Computed values

formula; symmetry; case; functional; remark; result; experiment
CaSO4; F-43m; -1% uniaxial strain along [111]; DFT-PBE; doubtful; hole effective mass (harmonic mean over directions) 3.935 m₀; -
Nb3WS4Se4; -; 2D form, uniaxially strained in-plane by +3%, normal to a shortest lattice vector, remaining dimensions unchanged; DFT (LDA); -; "density of states N(E) averaged over approximately EF ± 0.2 eV 0.641 states/eV per atom; elastic strain energy 8.937 meV/atom; in-plane uniaxial stress (+ tensile, − compressive) 3.189 N/m"; -
tetragonal HfSiO4; #115; -; DFT-PBEsol; -; calculated VBM–CBM gap 2.22 eV; HfSiO4 (amorphous): band gap 6.0 eV
ZrVSe2Te2; -; sheet, +1.6% biaxial strain in its plane; PET-OMat-S (machine-learned potential); -; "elastic strain energy 3.563 meV/atom; avg. in-plane σ2D (tension > 0) 0.887 N/m"; -
zinc-blende ZnS; F-43m; +1% biaxial strain in the (001) plane; Stillinger-Weber (force field); -; lowest optical phonon frequency at Γ (imaginary shown as negative) 469.2 cm^-1; -
trigonal Bi2Se; #164; (10-10) biaxial strain, ε = +3%; GFN1-xTB (tight binding); doubtful: the cells may differ in a second way, such as a distortion that only some of them made, so their differences needn't come from the stated change; "elastic strain energy -11.02 meV/atom; average in-plane stress (tensile positive) 2.087 GPa"; -
trigonal Sn2GeSe3; #164; (0001) biaxial strain, ε = -0.75%; rev-vdW-DF2; -; average volume per atom 26.4 Å³ per atom; -
CdTe; -; -; PET-OMat-S+D3(BJ) (machine-learned potential); -; average volume per atom 34.7 Å³ per atom; volume 34.01 Å³/atom (diffraction)
trigonal PtPd2; #164; -; DFT (LDA); -; "density of states N(E) averaged over approximately EF ± 0.2 eV 1.941 states/eV per atom; average electron speed at the Fermi level 3.117 10⁵ m/s"; -
cubic CuCo4AlSe8; #216; -; DFT-PBEsol; -; calculated VBM–CBM gap 0.25 eV; -
Ca3InCoO6; R-3c; -; PBE+U; -; formation energy per atom -2.58 eV atom⁻¹; -
trigonal ordered Cd0.25Zn0.75O; #156; (0001) biaxial strain, ε = +1.5%; HSE06@PBE; -; calculated VBM–CBM gap 1.74 eV; Cd0.25Zn0.75O (alloy, P63mc): band gap 2.46 eV (film, near-band-edge luminescence)
D022 NbAl3; I4/mmm; -; DFT (LDA); -; density of states N(E) averaged over approximately EF ± 0.2 eV 0.131 states/eV per atom; -
trigonal In4Te2SeS; #156; biaxially strained by -4.5% in the (0001) plane, cell otherwise fixed; PBE+D3(BJ); -; electron effective mass 0.08 m₀; -
orthorhombic SrAg2Hg; #63; -; CHGNet 0.3.0 (machine-learned potential); -; average volume per atom 25.2 Å³ per atom; -
PbSe; -; 2D form, uniaxially strained in-plane by +1%, normal to a shortest lattice vector; hybrid DFT (HSE06); -; ionization potential 4.66 eV; -
fluorite CaF2; -; (111) biaxial strain, ε = +1%; DFT (LDA); -; "cell parameter a 5.345 Å; density ρ 3.398 g/cm3; average nearest-neighbour interatomic distance 2.294 Å; minimum distance from Ca to its nearest neighbors 2.294 Å; longest Ca bond length in the first coordination shell 2.321 Å; ε⊥ (normal to the (111) plane) -0.957 %"; "CaF2 (Fm-3m): a = 5.46 Å (host lattice for dilute Eu2+ doping); unstrained CaF2 (fcc, Fm-3m): density 3.181 g/cm³"
cubic ErZnPb; #216; (001) biaxial strain, ε = -1.5%; DFT-PBEsol; not the ground state; "density of states N(E) averaged over approximately EF ± 0.2 eV 2.311 states/eV per atom; average electron speed at the Fermi level 0.797 10⁵ m/s; electron spin polarization in an energy window around EF -89.76 %; max. atomic spin moment ms 2.345 μB; elastic strain energy 3.846 meV/atom; average in-plane stress (tensile positive) -1.713 GPa"; -
orthorhombic KLaRu2O6; #38; (001) biaxial strain, ε = +4.5%; DFT-PBEsol; -; "cell parameter a 7.686 Å; b-axis length 3.361 Å; unit-cell parameter c 9.701 Å; density ρ 6.310 g/cm3; average nearest-neighbour interatomic distance 2.114 Å; minimum distance from O to its nearest neighbors 1.903 Å"; -
orthorhombic Ag3Zn3Ga2; #25; -; PET-OMat-S (machine-learned potential); -; "Hill shear modulus 20.39 GPa; polycrystalline Young's modulus (Hill) 55.85 GPa; ν (Hill average) 0.369; polycrystalline longitudinal elastic wave velocity vl 3.461 km s⁻¹; speed of sound (shear waves, polycrystal) 1.574 km s⁻¹; Debye temperature from elastic constants 207.0 K"; -
orthorhombic Mo2P3F3; #65; -; r2SCAN+SOC; -; density of states N(E) averaged over approximately EF ± 0.2 eV 0.391 states/eV per atom; -
trigonal LaLuO3; #156; -; DFT (LDA); -; formation energy per atom -3.89 eV atom⁻¹; -
tetragonal TiGeO4; #115; pressure: 4 GPa; DFT-PBE; -; average volume per atom 9.9 Å³ per atom; -
C15 LaNi2; Fd-3m; +1% biaxial strain in the (110) plane; DFT-PBE; -; "density ρ 8.413 g/cm3; average nearest-neighbour interatomic distance 2.746 Å; minimum distance from La to its nearest neighbors 3.038 Å; longest La bond length in the first coordination shell 3.210 Å; ε⊥ (normal to the (110) plane) -1.065 %"; -
InAlO3; R3m; -2.25% biaxial strain in the (10-10) plane, other dimensions held; MACE-MPA-0 (machine-learned potential); without LO-TO splitting; ω_max(Γ) 670 cm^-1; -
trigonal Cd3Mg3S5Se; #156; -; DFT (r2SCAN); -; electron effective mass 0.24 m₀; -
rock-salt InN; -; -; DFT-PBEsol; -; "Hill shear modulus 104.6 GPa; polycrystalline Young's modulus (Hill) 262.7 GPa; elastic constant C11 285.9 GPa; elastic constant C12 125.6 GPa; elastic constant C44 125.0 GPa; ν (Hill average) 0.256"; -
CuAl2-type CrSb2; I4/mcm; spins alternating (001) planes; DFT (LDA); -; calculated VBM–CBM gap 0.00 eV; CrSb2 (marcasite, Pnnm): band gap 0.07 eV
tetragonal ordered Zr0.5Ti0.5O2; #119; biaxially strained by +2% in the (001) plane, cell otherwise fixed; DFT-PBE; without LO-TO splitting; ω_max(Γ) 580 cm^-1; unstrained Zr0.5Ti0.5O2 (alloy, Pbcn): highest zone-centre phonon 799 cm⁻¹ (Raman spectroscopy)
NaCl-type TmSb; -; -; DFT-PBEsol; doubtful: the run may have ended in a false, metastable or unconverged electronic or spin state; net spin moment 0.77 Bohr magnetons per atom; -
perovskite-type RbNbO3; Amm2; -; DFT (r2SCAN); -; calculated VBM–CBM gap 2.76 eV; -
RbKMnF5; C2/m; -; PBE+U; -; max. atomic spin moment ms 3.840 μB; -